AM05 run on brannerite-type MgV2O6 [C2/m] (remark: it relaxed far from the starting structure) finished: cell parameter a = 10.046 angstrom, b lattice parameter = 3.482 angstrom, c = 6.996 angstrom, crystallographic angle β = 97.83 °; vs measured: a = 9.28, b = 3.501, c = 6.731 Å (powder, X-ray diffraction, on the paper's own axes)
r²SCAN0 run on potassium vanadium oxide (KVO3) [No. 57] finished: cell parameter a = 5.180 angstrom, b lattice parameter = 10.647 angstrom, c = 5.619 angstrom; vs measured: a = 5.176, b = 10.794, c = 5.68 Å (diffraction, on the paper's own axes)
revPBE+D3 run on ilmenite-type TiMgO3 finished: cell parameter a = 5.060 angstrom, c = 13.854 angstrom; vs measured: a = 5.086 Å (geikielite)
vdW-DF-cx run on hexagonal MnLuO3 [No. 185] finished: cell parameter a = 5.968 angstrom, c = 11.414 angstrom; vs measured: a = 6.042, c = 11.37 Å (hexagonal)
vdW-DF2 run on FeSO4 [Pnma] finished: cell parameter a = 8.899 angstrom, b lattice parameter = 6.981 angstrom, c = 4.900 angstrom; vs measured: a = 8.704, b = 6.801, c = 4.787 Å (293 K, diffraction, on the paper's own axes)
MS2 run on C15 ScIr2 [Fd-3m] finished: cell parameter a = 7.326 angstrom; vs measured: a = 7.348 Å (C15)
LAK run on A15 AlMo3 [No. 223] finished: cell parameter a = 5.001 angstrom; vs measured: a = 4.95 Å (A15)
DFT (r2SCAN) run on inverse Heusler CoFe2Si finished: cell parameter a = 5.566 angstrom; vs measured: a = 5.64 Å (polycrystal, 295 K, powder X-ray diffraction)
BEEF-vdW run on β-SeCl4 finished: cell parameter a = 17.150 angstrom, b lattice parameter = 10.312 angstrom, c = 15.433 angstrom, crystallographic angle β = 116.87 °
DFT-PBEsol run on chalcopyrite GaCuTe2 finished: cell parameter a = 5.987 angstrom, c = 11.958 angstrom; vs measured: a = 6.013, c = 11.92 Å (chalcopyrite)
revTPSS run on nine-layer rhombohedral RuBaO3 finished: cell parameter a = 5.735 angstrom, c = 21.650 angstrom; vs measured: a = 5.748, c = 21.578 Å (9-layer polytype, synchrotron X-ray powder diffraction)
optB88-vdW run on Eu [No. 229] finished: cell parameter a = 4.282 angstrom
r²SCAN+rVV10 run on GdAg2 [I4/mmm] finished: cell parameter a = 3.717 angstrom, c = 9.263 angstrom; vs measured: a = 3.743, c = 9.352 Å (diffraction)
AM05 run on forsterite (Mg2SiO4) [No. 62] finished: cell parameter a = 10.249 angstrom, b lattice parameter = 6.006 angstrom, c = 4.771 angstrom; vs measured: a = 10.207, b = 5.98, c = 4.756 Å (298 K, diffraction, on the paper's own axes)
HSE06+D3 run on Fe2Ca3Si3O12 garnet finished: cell parameter a = 11.976 angstrom; vs measured: a = 12.048 Å (andradite, synthetic end member)
HSEsol run on L10 FePt [P4/mmm] finished: cell parameter a = 2.723 angstrom, c = 3.708 angstrom; vs measured: a = 2.72, c = 3.72 Å (tetragonal, primitive tetragonal cell, X-ray powder diffraction)
r²SCAN+D4 run on La4Ni3O10 [Cmce] finished: cell parameter a = 5.394 angstrom, b lattice parameter = 27.800 angstrom, c = 5.485 angstrom; vs measured: a = 5.413, b = 27.96, c = 5.462 Å (diffraction, on the paper's own axes)
HSE06+D3 run on tetragonal WSi2 finished: cell parameter a = 3.161 angstrom, c = 7.717 angstrom; vs measured: a = 3.211, c = 7.829 Å (C11, tetragonal)
PBE+D3 run on vanadium oxide (V6O13) [No. 12] finished: cell parameter a = 11.873 angstrom, b lattice parameter = 3.669 angstrom, c = 10.156 angstrom, crystallographic angle β = 100.73 °; vs measured: a = 11.922, b = 3.68, c = 10.138 Å (on the paper's own axes)
rVV10 run on Na2In2GeS6 [Cc] finished: cell parameter a = 12.326 angstrom, b lattice parameter = 7.782 angstrom, c = 12.463 angstrom, crystallographic angle β = 109.51 °; vs measured: a = 12.165, b = 7.821, c = 12.236 Å (single crystal, 293 K, single-crystal X-ray diffraction, on the paper's own axes)
OFR2 run on defect chalcopyrite Ga2HgS4 finished: cell parameter a = 5.535 angstrom, c = 10.221 angstrom; vs measured: a = 5.507, c = 10.23 Å (defect chalcopyrite, 298 K)
BLYP run on alpha-quartz-type GaAsO4 [No. 152] finished: cell parameter a = 5.198 angstrom, c = 11.742 angstrom; vs measured: a = 5 Å (low quartz type)
rVV10 run on La2O6S [No. 15] finished: cell parameter a = 14.477 angstrom, b lattice parameter = 4.318 angstrom, c = 8.455 angstrom, crystallographic angle β = 107.11 °; vs measured: a = 14.349, b = 4.285, c = 8.386 Å (powder, neutron and X-ray diffraction, on the paper's own axes)
DFT-PBEsol run on fluorite CeO2 finished: cell parameter a = 5.401 angstrom; vs measured: a = 5.411 Å (fluorite, powder, after six TPR/OSC redox cycles, XRD)
BEEF-vdW run on niobium fluoride (NbF5) [No. 12] finished: cell parameter a = 9.822 angstrom, b lattice parameter = 14.688 angstrom, c = 5.295 angstrom, crystallographic angle β = 94.58 °; vs measured: a = 9.627, b = 14.456, c = 5.128 Å (293 K, powder XRD, on the paper's own axes)
optB86b-vdW run on Cu3SbSe3 [Pnma] finished: cell parameter a = 7.889 angstrom, b lattice parameter = 10.417 angstrom, c = 6.954 angstrom; vs measured: a = 7.981, b = 10.604, c = 6.834 Å (powder, X-ray diffraction, on the paper's own axes)
r²SCAN+D4 run on layered monoclinic GeS2 finished: cell parameter a = 6.736 angstrom, b lattice parameter = 16.153 angstrom, c = 11.537 angstrom, crystallographic angle β = 90.83 °; vs measured: a = 6.695, b = 16.037, c = 11.423 Å (monoclinic layered, single crystal, 300 K, single-crystal X-ray diffraction, on the paper's own axes)
revPBE+D3 run on anti-CdI2-type Ta2C finished: cell parameter a = 3.087 angstrom, c = 4.910 angstrom; vs measured: a = 3.105, c = 4.944 Å (hcp)
PBE0 run on Heusler Ru2MnGa [Fm-3m] finished: cell parameter a = 5.979 angstrom; vs measured: a = 5.992 Å (L21, 298 K)
DFT-PBE run on La2Ti2O7 [P21] finished: cell parameter a = 7.787 angstrom, b lattice parameter = 5.608 angstrom, c = 13.254 angstrom, crystallographic angle β = 98.50 °; vs measured: a = 7.809, b = 5.546, c = 13.014 Å (powder diffraction, on the paper's own axes)
BLYP run on dysprosium oxide (Dy2O3) [No. 206] finished: cell parameter a = 10.778 angstrom; vs measured: a = 10.667 Å (cubic C-type (bixbyite))
BLYP run on NaCl-type SrS finished: cell parameter a = 6.143 angstrom; vs measured: a = 6.019 Å